How well do first-principles methods describe Er3Si3O10F (P21/c)?

### Volume
| source | value | notes |
|---|---|---|
| r2SCAN meta-GGA | 12.05 Å³/atom | calculated |
| lab | 12.17 Å³/atom | diffraction |